Benchmark for zircon-type TmCrO4

### Volume
| source | value | notes |
|---|---|---|
| PBE | 13 Å³/atom | calculated |
| PET-OMat-S (machine-learned potential) | 13.1 Å³/atom | calculated |
| PBEsol | 12.86 Å³/atom | calculated |
| r2SCAN+U | 12.64 Å³/atom | calculated |
| r2SCAN | 12.64 Å³/atom | calculated |
| HSE06 | 12.64 Å³/atom | calculated |
| lab | 12.74 Å³/atom | diffraction |

### Lattice constant c
| source | value | notes |
|---|---|---|
| PBEsol | 6.147 Å | calculated |
| lab | 6.181 Å | diffraction |

### Lattice constant a
| source | value | notes |
|---|---|---|
| PBEsol | 7.087 Å | calculated |
| lab | 7.032 Å | diffraction |